{"formula": "SnPt₃SSe₇", "sg": "P3m1", "case": "+2.4% biaxial strain in the (0001) plane", "xc": "r2SCAN+rVV10", "density of states N(E) averaged over approximately EF ± 0.4 eV [states/eV per atom]": 0.190}
{"formula": "W₂Ta₂STe₇", "sg": "Cm", "xc": "LDA", "remark": "doubtful", "density of states N(E) averaged over approximately EF ± 0.4 eV [states/eV per atom]": 0.513}
{"formula": "HfZrTi₂Mo₈", "sg": "P3m1", "xc": "r2SCAN+rVV10", "density of states N(E) averaged over approximately EF ± 0.4 eV [states/eV per atom]": 0.676}
{"formula": "AlB₂P₃", "sg": "P3m1", "xc": "r2SCAN+D3(BJ)", "density of states N(E) averaged over approximately EF ± 0.4 eV [states/eV per atom]": 0.286}
{"formula": "mu-Nb₆Fe₇", "xc": "GGA-PBEsol", "density of states N(E) averaged over approximately EF ± 0.4 eV [states/eV per atom]": 1.163, "spin polarisation of the electronic states near the Fermi level [%]": -5.66, "largest on-site spin moment [μ_B]": 1.427}
{"formula": "Ta₅NbC₂N₄", "sg": "Cm", "xc": "r²SCAN", "density of states N(E) averaged over approximately EF ± 0.4 eV [states/eV per atom]": 0.214}
{"formula": "WB₄ (tungsten tetraboride)", "sg": "Immm", "xc": "GGA-PBEsol", "density of states N(E) averaged over approximately EF ± 0.4 eV [states/eV per atom]": 0.094}
{"formula": "Mn₃SnN", "sg": "R3̄m", "case": "at 12 GPa", "xc": "LDA", "density of states N(E) averaged over approximately EF ± 0.4 eV [states/eV per atom]": 0.934, "largest on-site spin moment [μ_B]": 1.120, "lab value": "Mn3SnN (Pm-3m) at ambient pressure: ordered moment = 2.5 μB (powder, for Mn, 250 K, neutron diffraction)"}
{"formula": "IrPtNi₆Si₈", "sg": "Pm", "xc": "vdW-DF-cx", "density of states N(E) averaged over approximately EF ± 0.4 eV [states/eV per atom]": 0.277}
{"formula": "Pt₃Au₂CuSn₆", "sg": "P3̄m1", "xc": "RPBE", "density of states N(E) averaged over approximately EF ± 0.4 eV [states/eV per atom]": 0.430}
{"formula": "La2MgIn9", "sg": "P-3m1", "case": "+1.5% biaxial strain in the (0001) plane", "xc": "r²SCAN", "density of states N(E) averaged over approximately EF ± 0.4 eV [states/eV per atom]": 0.489, "energy relative to the unstrained structure [meV atom⁻¹]": 4.202, "avg. in-plane stress (+ = tension) [GPa]": 1.530}
{"formula": "WMo₃N₄", "sg": "Fmm2", "xc": "rev-vdW-DF2", "density of states N(E) averaged over approximately EF ± 0.4 eV [states/eV per atom]": 0.447}